Simulation summary

Formula	Space group	Case	Method	Remark	Net magnetic moment [μB per atom]	experiment
Co$_2$NiAl	No. 123	-	DFT-PBEsol	-	0.70	-
NbTiMn$_4$	No. 216	-	WC	-	0.20	-
Sc$_2$Mn$_3$Fe	No. 166	-	DFT-PBEsol	-	0.38	-
RuCoAl	Cmcm	-	DFT-PBEsol	-	0.63	-
Co$_4$PtNi	No. 191	at p = 9 GPa	DFT-r2SCAN	-	1.50	-
Fe$_2$AlB$_2$ MAB phase	-	-	DFT-HSE06	-	0.63	saturation moment per atom 0.5 μB (orthorhombic AlFe2B2 type, powder, SQUID magnetometry)
NbCo$_2$Cu	No. 225	keeping the NbCo$_2$Al lattice	DFT (LDA)	-	0.00	-
Ni$_4$Ag	No. 166	-	DFT-HSE06	-	0.70	-
MgCeSn	No. 139	-	LDA+SOC	-	0.26	-
VZrPtS$_6$	No. 156	keeping the HfZrPtS$_6$ lattice	DFT-PBEsol	-	0.12	-
Y$_2$CoCuC	No. 123	keeping the Y$_2$CoPdC lattice	DFT-PBEsol	-	0.00	-
LiMn$_3$S$_4$F$_2$	No. 164	ε_[11$\bar{2}$0] = -1%, uniaxial	DFT-r2SCAN	-	1.20	-
TiReSSe$_3$	No. 156	-	DFT (LDA)	-	0.00	-
NiIn$_2$	No. 225	keeping the PdIn$_2$ lattice	DFT (LDA)	-	0.00	-
MnBi2O6	P-31m	-	HISS	not the ground state	0.56	-
SnFe$_3$Ge$_2$	No. 191	-	BEEF-vdW	-	0.85	-
Gd$_3$CsNa$_2$S$_6$	No. 12	-	AM05+U	-	1.75	-
B19 TiAu	-	biaxially strained by +0.5% in the (001) plane	DFT-HSE06	-	0.65	-
MoMn$_2$Al	No. 225	-	r2SCAN+SOC	doubtful	1.34	-
Zr2CrMn2Fe	C2/m	-	vdW-DF-cx	doubtful	0.53	-
WVTe$_4$	No. 160	-	TM	-	0.16	-
SrMoF$_6$	No. 87	ε_[110] = -1%, uniaxial	DFT-r2SCAN	-	0.25	-
MnPt$_7$	No. 139	-	DFT-PBEsol	-	0.00	-
MoNiCuAl	No. 216	keeping the TiNiCuAl lattice	AM05+SOC	-	0.13	-
MnCoZn$_4$	No. 123	ε_[100] = -1%, uniaxial	vdW-DF2	-	0.40	-
L12 Ni$_3$Co	-	biaxially strained by +1.6% in the (001) plane	SOGGA	-	0.90	unstrained Co0.25Ni0.75 (alloy, Fm-3m): saturation moment per atom 0.89 μB
NiGa$_2$Se$_4$	No. 82	-	DFT-HSE06	-	0.29	-
RhCo3Zn4	P4/mmm	on the lattice of RhPt3Zn4	DFT-r2SCAN	-	0.55	-
NiCo	No. 221	-	r2SCAN+SOC	-	1.33	NiCo (alloy, Fm-3m): saturation moment per atom 1.235 μB (magnetic induction)
MnBi$_2$	No. 58	-	DFT-PBEsol	not the ground state	0.92	-
VMnIrNi	No. 47	-	DFT-PBEsol	doubtful	0.32	-
CuMg2As2O8	P-1	-	mTASK	-	0.08	-